{"compound": "Nb5Si3", "space_group": "I4/mcm", "lab value": "formation enthalpy = -516.8 kJ/mol (powder, 298 K, direct synthesis calorimetry)", "method": "revTPSS", "formation energy [eV/atom]": -0.79}
{"compound": "corundum-type V2O3", "space_group": "R-3c", "lab value": "formation enthalpy = -1219 kJ/mol (298 K)", "method": "PBE+D3", "formation energy [eV/atom]": -2.28}
{"compound": "Ca2Ge", "space_group": "Pnma", "lab value": "a = 7.734, b = 4.834, c = 9.069 Å (diffraction, on the paper's own axes)", "method": "RPBE", "lattice constant a [Å]": 7.809, "lattice constant b [Å]": 4.913, "lattice constant c [Å]": 9.206}
{"compound": "rock-salt MgO", "lab value": "refractive index = 1.732 (powder, at 589 nm, grain immersion)", "method": "revPBE", "remark": "of the electrons alone, at long wavelengths", "refractive index": 1.80, "birefringence": 0.000}
{"compound": "C15 TaV2", "space_group": "Fd-3m", "lab value": "bulk modulus = 194 GPa (C15, 298 K)", "method": "MS2", "bulk modulus [GPa]": 213}
{"compound": "Heusler Pd2HfAl", "space_group": "Fm-3m", "method": "LDA", "volume [Å³/atom]": 15.6}
{"compound": "trirutile NiTa2O6", "method": "HSEsol", "remark": "in its own antiferromagnetic order", "net magnetic moment [μB/atom]": 0.00}
{"compound": "CrP4", "space_group": "C2/c", "method": "r2SCANh", "formation energy [eV/atom]": -0.29}
{"compound": "reedmergnerite (NaSi3BO8)", "method": "r2SCAN+D3", "formation energy [eV/atom]": -2.89}
{"compound": "Mn5Si3O12 garnet", "method": "vdW-DF2", "spin moment of Mn [μB]": 4.34}
{"compound": "SrMg3SiN4", "space_group": "I41/a", "lab value": "a = 11.495, c = 13.512 Å (293 K, diffraction)", "method": "r2SCAN+rVV10", "lattice constant a [Å]": 11.493, "lattice constant c [Å]": 13.519}
{"compound": "thenardite-type Cd2SiO4", "lab value": "a = 6.011 Å (single crystal, single-crystal X-ray diffraction, on the paper's own axes)", "method": "vdW-DF-cx", "lattice constant a [Å]": 6.011, "lattice constant b [Å]": 9.800, "lattice constant c [Å]": 11.882}
{"compound": "lillianite Pb3Bi2S6", "lab value": "a = 4.09, b = 13.58, c = 20.51 Å (diffraction, on the paper's own axes)", "method": "rVV10", "lattice constant a [Å]": 4.145, "lattice constant b [Å]": 13.680, "lattice constant c [Å]": 20.944}
{"compound": "tetragonal BaC2", "lab value": "a = 4.4, c = 7.04 Å (CaC2 type)", "method": "MS2", "lattice constant a [Å]": 4.360, "lattice constant c [Å]": 7.224}
{"compound": "Co2Si", "space_group": "Pnma", "lab value": "volume = 10.89 Å³/atom (diffraction)", "method": "revTPSS", "volume [Å³/atom]": 10.2}
{"compound": "K3Ta2AsS11", "space_group": "Cc", "lab value": "volume = 24.22 Å³/atom (100 K, diffraction)", "method": "r2SCANh", "volume [Å³/atom]": 25.5}
{"compound": "Bi4Si3O12", "space_group": "I-43d", "method": "PBE", "electronic permittivity": 4.19}
{"compound": "triclinic CuWO4", "lab value": "a = 4.709, b = 5.845, c = 4.884 Å (triclinic cuproscheelite, powder x-ray diffraction, on the paper's own axes)", "method": "rev-vdW-DF2", "lattice constant a [Å]": 4.718, "lattice constant b [Å]": 4.904, "lattice constant c [Å]": 5.925, "cell angle α [degrees]": 87.56, "cell angle β [degrees]": 82.20, "cell angle γ [degrees]": 86.93}
{"compound": "trigonal Cs3Bi2Br9", "method": "BEEF-vdW", "formation energy [eV/atom]": -1.33}
{"compound": "gamma-InSe", "space_group": "R3m", "method": "vdW-DF-cx", "volume [Å³/atom]": 29.1}
{"compound": "tetragonal CaWO4", "lab value": "volume = 13.03 Å³/atom (diffraction)", "method": "HSEsol", "volume [Å³/atom]": 12.6}
{"compound": "LiBO2", "space_group": "P2_1/c", "lab value": "optical gap = 7.56 eV (vacuum-UV transmission cutoff)", "method": "r2SCANh", "calculated least direct gap [eV]": 7.18}
{"compound": "cerussite (PbCO3)", "space_group": "Pnma", "lab value": "volume = 13.50 Å³/atom (diffraction)", "method": "r2SCAN+D3", "volume [Å³/atom]": 13.3}
{"compound": "EuCdGeS4", "space_group": "Ama2", "lab value": "band gap = 2.5 eV", "method": "B3LYP", "calculated band gap [eV]": 2.53}